Simulation summary

Task: estimate the r2SCAN+rVV10 result for IrS2 [P-3m1, no. 164] (spin polarization neglected).
Answer: volume 17 Å³ per atom
In the lab, IrS2 (Pnma) shows a volume of 16.54 Å³/atom (diffraction).

Q: What does PBE give for Gd3Mg4Ag2 [P-6, no. 174]?
A: The shear modulus is 13 GPa and the Young's modulus is 35 GPa.